CsSc16Hf6Te36 (space group P2/m) by r²SCAN+rVV10 → volume per atom 33.3 Å3/atom
Be4B6O13 (space group I-43m) by HSE06 hybrid DFT → volume per atom 7.3 Å3/atom
KLi2Ti4Si8O24 (space group P-1) by r2SCAN meta-GGA → volume per atom 12.0 Å3/atom
Ta4CN3 (space group C2) by r2SCAN meta-GGA → volume per atom 10.9 Å3/atom
CuCd3 intermetallic (space group P63/mmc) by r²SCAN+rVV10 → volume per atom 17.9 Å3/atom
Zr8Ge2C7 (space group R-3m) by r2SCAN meta-GGA → volume per atom 14.3 Å3/atom
WAs6O12 (space group R-3) by r2SCAN meta-GGA → volume per atom 18.1 Å3/atom
calcium sulfate (space group I41/a) by r2SCAN meta-GGA → volume per atom 11.4 Å3/atom; vs expt.: CaSO4 (Cmcm): volume 12.73 Å³/atom (diffraction)
tantalum gold carbide Ta8Au2C7 (space group P-3m1) by r2SCAN meta-GGA → volume per atom 12.4 Å3/atom
CuGeTeO6 (space group C2) by r2SCAN meta-GGA → volume per atom 10.8 Å3/atom
potassium manganese rhodium hydride K2MnRhH6 (space group Fm-3m) by r2SCAN meta-GGA → volume per atom 11.5 Å3/atom
RhZn (space group Pm-3m) by r2SCAN meta-GGA → volume per atom 13.3 Å3/atom
manganese thorium uranium nitride Mn2ThU7N16 (space group P4mm) by r2SCAN meta-GGA → volume per atom 12.3 Å3/atom
Hg2(S3)(SO4) (space group P-1) by r²SCAN+rVV10 → volume per atom 17.9 Å3/atom
bismuth magnesium oxide Bi4MgO9 (space group P2/c) by r2SCAN meta-GGA → volume per atom 14.2 Å3/atom
sodium lithium magnesium telluride NaLi5MgTe4 (space group C2/c) by optB86b-vdW → volume per atom 26.4 Å3/atom
NiCu2Ga5 intermetallic (space group R-3m) by r2SCAN meta-GGA → volume per atom 14.8 Å3/atom
GaSb3O6 (space group P-1) by r2SCAN meta-GGA → volume per atom 16.9 Å3/atom
Ho2PdSn6 intermetallic (space group Cmmm) by r2SCAN meta-GGA → volume per atom 24.7 Å3/atom
thorium monotelluride (space group I41md) by r²SCAN+rVV10 → volume per atom 31.8 Å3/atom; vs expt.: ThTe (Pm-3m): volume 28.02 Å³/atom (diffraction)
sodium iron oxide Na7Fe9O18 (space group P-1) by r²SCAN+U+rVV10 → volume per atom 11.0 Å3/atom
BaSrPt (space group R-3m) by vdW-DF-cx → volume per atom 34.0 Å3/atom
Pa2O4F (space group R-3m) by r2SCAN meta-GGA → volume per atom 14.1 Å3/atom
ZrAl8C7 (space group R-3m) by r²SCAN+rVV10 → volume per atom 11.6 Å3/atom